## intermetallic Ti₂AlCu (P4mm, No. 99)
DFT-PBEsol results
density: 5.207 g/cm³
mean distance to the nearest neighbour: 2.646 Å
lattice constant a: 2.847 Å
lattice constant c: 7.330 Å
mean distance from the Al site to its 14 nearest neighbours: 2.871 Å

## TiVN2 (Pmm2), -1% biaxial strain in the (010) plane
GFN1-xTB (tight binding) results
volume: 8.5 Å³/atom

## InGaAlAs₃ (indium gallium aluminum arsenide) (Imm2, No. 44)
DFT-HSE06 results
calculated band gap: 1.07 eV

## GaAl₄P₅ (gallium aluminum phosphide) (Imm2, No. 44), -1% uniaxial strain along [010]
PBE+D3(BJ) results
remark: doubtful
mean electron effective mass: 0.33 m_e

## GaBP₂ (R3m, No. 160)
PBEsol+D3 results
calculated band gap: 0.19 eV

## wurtzite AlAs
r2SCAN+D3(BJ)-ATM+SOC results
calculated band gap: 2.03 eV
measured: AlAs (F-43m): band gap 2.15 eV (300 K)

## CoPt2Cu (Pmmm)
DFT-PBE results
density: 15.54 g/cm³
mean distance to the nearest neighbour: 2.656 Å
lattice constant a: 2.741 Å
lattice constant b: 3.641 Å
lattice constant c: 5.490 Å
mean distance from the Cu site to its 12 nearest neighbours: 2.693 Å

## PbSnSSe (Amm2)
GLLB-SC results
calculated smallest direct gap: 1.537 eV

## TaWS₂Te₂ (Cm, No. 8), +1% uniaxial strain along [010]
rev-vdW-DF2 results
calculated band gap: 0.00 eV

## Zn₄Hg₂SeSTe₄ (C2, No. 5)
PET-OMat-S (machine-learned potential) results
volume: 29.2 Å³/atom

## zinc-blende SiC
DFT (LDA) results
remark: doubtful: it includes the strain energy of another functional's geometry
energy relative to the P3m1 structure: -0.31 meV/atom

## Sc₂GaN₃ (scandium gallium nitride) (P-3m1, No. 164), +0.5% biaxial strain in the (0001) plane
DFT-PBEsol results
calculated band gap: 0.72 eV

## α-Cs₃Sb₂Cl₉ (P321, No. 150), -0.75% biaxial strain in the (11-20) plane
DFT-PBE results
mean electron effective mass: 1.04 m_e

## Sc2BiAlO6 (P-6m2)
DFT-PBEsol results
mean electron effective mass: 0.68 m_e

## HfVSe₂Te₂, 2D sheet, on the lattice of HfTaSe2Te2
DFT-PBE results
remark: doubtful
work function: 5.10 eV

## intermetallic Ho₄GdGa₉Al₆ (R-3m, No. 166)
PBE+U results
lattice constant a: 6.122 Å
lattice constant c: 35.68 Å

## VWGe₂Si₂ (Amm2, No. 38)
DFT-r2SCAN results
lattice constant a: 4.571 Å
lattice constant b: 4.575 Å
lattice constant c: 7.977 Å
density: 8.684 g/cm³
mean distance to the nearest neighbour: 2.602 Å

## Pt2CuAl (P4/mmm), +3.6% uniaxial strain along [001]
EAM (force field) results
remark: doubtful: it relaxed to a cell whose proportions differ from the given one's by over 8%
volume: 14.1 Å³/atom

## Tl₂Te₅ (thallium telluride) (I4/m, No. 87)
PET-OMat-S (machine-learned potential) results
remark: without LO-TO splitting
highest zone-center phonon frequency: 143 cm-1

## intermetallic MoAg (R-3m, No. 166)
DFT-r2SCAN results
remark: doubtful: it includes the strain energy of another functional's geometry
formation energy: 0.57 eV/atom

## NaZnAs (sodium zinc arsenide) (P4/nmm, No. 129), +2.25% biaxial strain in the (001) plane, other dimensions held
DFT-r2SCAN results
energy relative to the unstrained cell: 6.552 meV/atom
mean in-plane stress, positive in tension: 2.377 GPa

## intermetallic Fe₆PtNi (P4/mmm, No. 123), +1% biaxial strain in the (001) plane
DFT-PBEsol results
net magnetic moment: 2.12 μB/atom

## In3PAsSb (Cm), +2.4% biaxial strain in the (100) plane, other dimensions held
SevenNet-l3i5 (machine-learned potential) results
energy relative to the unstrained cell: 11.18 meV/atom
mean in-plane stress, positive in tension: 2.330 GPa

## rhombohedral GeTe, -1.5% biaxial strain in the (0001) plane
WC results
volume: 26.6 Å³/atom
measured: unstrained GeTe (Fm-3m): volume 27.27 Å³/atom (diffraction)